DFT results

formula & space group & system & functional & volume [Å³/atom] & observed \\
\hline
O$_2$Ru & P4$_2$/mnm, tetragonal & +1.5% [100] uniaxial strain & HSE12s & 10.1 & unstrained O2Ru (P42/mnm): volume = 10.46 Å³/atom (diffraction) \\